| compound | space group | system | functional | remark | result | experiment |
|---|---|---|---|---|---|---|
| trigonal Mg2ZnO3 | P-3m1, No. 164 | +0.5% (11-20) biaxial strain | DFT (PBEsol) | - | me* 0.30 m_0 | - |
| orthorhombic ScVGe2O7 | Cmme, No. 67 | - | DFT (r2SCAN) | - | net spin moment 0.0 μB/atom | - |
| orthorhombic In2Ga2AlAs5 | Imm2, No. 44 | - | DFT (PBEsol) | - | distance from arsenic to the furthest atom in its first coordination sphere 2.612 Å | - |
| hexagonal GeTe | P6_3/mmc, No. 194 | - | DFT (PBE) | - | formation energy per atom 0.0 eV/atom | GeTe (R3m): formation enthalpy = -7.8 kcal/mol (298 K) |
| CoPt3Si4 | Pm | - | DFT (PBE) | - | incompressibility 179 GPa | - |
| ScTaO4 | P-1 | - | HSEsol | - | theoretical lowest direct bandgap 5.001 eV | - |
| BaZrGe2Si2 | Imm2 | - | PET-OMAD-S (machine-learned potential) | without LO-TO splitting | highest optical phonon frequency at Γ 428 cm-1 | - |
| cubic Pd | Fm-3m, No. 225 | - | DFT (PBE) | - | C44 70.53 GPa; νH 0.371; polycrystalline longitudinal elastic wave velocity vl 4.476 km/s; shear sound speed (polycrystalline) 2.025 km/s; Debye temperature derived from elastic moduli 272.8 K | C44 = 71.6 GPa (fcc), Poisson's ratio = 0.39 (296 K, annealed), longitudinal speed of sound = 4.57 km/s (ultrasonic), transverse speed of sound = 1900 m/s (fcc), Debye temperature = 275 K (from elastic constants, elastic constants extrapolated to 0 K) |
| tetragonal MnFeAl2Sn2 | P-4m2, No. 115 | -2.4% (001) biaxial strain | MACE-MPA-0 (machine-learned potential) | - | strain energy Es 7.926 meV atom⁻¹; mean in-plane normal stress in the tension-positive convention -3.151 GPa | - |
| monoclinic In4Ga3BN8 | Pm, No. 6 | - | PET-OMat-S (machine-learned potential) | without LO-TO splitting | highest optical phonon frequency at Γ 944 cm-1 | - |
| tetragonal Ca2TiSiO6 | P4/mmm, No. 123 | - | DFT (PBEsol) | without LO-TO splitting | highest optical phonon frequency at Γ 839 cm-1 | - |
| monoclinic MoTe2 | P2_1/m, No. 11 | -0.8% (001) biaxial strain | DFT-LDA | - | cell volume per atom 25 A^3/atom | unstrained MoTe2 (P63/mmc): volume = 24.96 Å³/atom (diffraction) |
| tetragonal CsPbBr3 | I4/mcm, No. 140 | - | PET-OMAD-S (machine-learned potential) | - | cell volume per atom 39 A^3/atom | CsPbBr3 (Pnma): volume = 39.66 Å³/atom (293 K, diffraction) |
| ScAlN2 | R-3m | -1% biaxial strain in the (11-20) plane | vdW-DF-cx | - | lowest ω_opt(Γ) (< 0 if imaginary) 231.5 cm-1 | - |
| fluorite-type SiO2 | Fm-3m | - | DFT (r2SCAN) | doubtful: it includes the strain energy of another functional's geometry | energy difference ΔE with respect to the P3221 phase 1306 meV atom⁻¹ | - |
| In2AsSb | P-4m2 | - | PET-MAD-S 1.6 (machine-learned potential) | - | cell volume per atom 25 A^3/atom | - |
| monoclinic Sn3GeSi2N8 | C2, No. 5 | uniaxial strain ε = -0.8% along [010] | WC | - | hole effective mass (harmonic mean over directions) 1.493 m_0 | - |
| rhombohedral CuCdSn2O6 | R3, No. 146 | pressure: 10 GPa | DFT (PBEsol) | - | a-axis lattice constant 5.348 Å; lattice constant c 13.77 Å; density 7.439 g/cm3; ⟨dNN⟩ 2.034 Å; mean bond length between the Cu site and its 6 nearest neighbours 2.068 Å | - |
| orthorhombic HfZrMo2O8 | C222, No. 21 | - | DFT (PBEsol) | doubtful | largest local magnetic moment (spin contribution) 0.945 μB | - |
| HfVO4 | Cmmm | -1.5% biaxial strain in the (001) plane | AM05 | - | net spin moment 0.2 μB/atom | - |
| monoclinic ScCu2InO4 | P2/m, No. 10 | +1% (001) biaxial strain | revPBE | - | theoretical VBM–CBM gap 1.2 eV | - |
| monoclinic Ta2Nb2TiC5 | Cm, No. 8 | -2.4% (010) biaxial strain | DFT (PBE) | - | cell volume per atom 11 A^3/atom | - |
| hexagonal LaRu3Si2 | P6/mmm, No. 191 | - | DFT-LDA | - | cell volume per atom 16 A^3/atom | LaRu3Si2 (P63/m): volume = 16.55 Å³/atom (diffraction) |
| orthorhombic Mg2Cu | Fddd, No. 70 | uniaxial strain ε = +2% along [010] | DFT-LDA | - | D(E) averaged from about 0.4 eV below to about 0.4 eV above EF 0.318 states/eV per atom | - |
| cubic Cu2NiAl | F-43m, No. 216 | pressure: 10 GPa | DFT (PBEsol) | - | cell volume per atom 11 A^3/atom | - |
| trigonal Na4PNF2 | P3m1, No. 156 | - | PBE+D3 | - | theoretical VBM–CBM gap 0.0 eV | - |
| L12 Ni3Au | - | - | DFT-LDA | doubtful: it includes the strain energy of another functional's geometry | formation energy per atom 0.2 eV/atom | - |
| tetragonal Bi2O2Se | I4/mmm, No. 139 | +1.6% (001) biaxial strain | MACE-MPA-0 (machine-learned potential) | without LO-TO splitting | highest optical phonon frequency at Γ 400 cm-1 | - |
| CoBr2 | - | two-dimensional crystal, fixed CoCl2 cell | DFT (PBEsol) | - | D(E) averaged from about 0.2 eV below to about 0.2 eV above EF 1.742 states/eV per atom; spin polarization near the Fermi level -77.74 %; largest local magnetic moment (spin contribution) 2.287 μB | - |
| L12 PdCu3 | Pm-3m, No. 221 | - | DFT (r2SCAN) | - | lowest ω_opt(Γ) (< 0 if imaginary) 150.1 cm-1 | - |
| tetragonal Ir2GeSi2 | I4/mmm, No. 139 | - | DFT (PBEsol) | - | cell volume per atom 16 A^3/atom | - |
| TaMo | Cmmm | +1.6% biaxial strain in the (001) plane | DFT (PBEsol) | - | theoretical VBM–CBM gap 0.0 eV | - |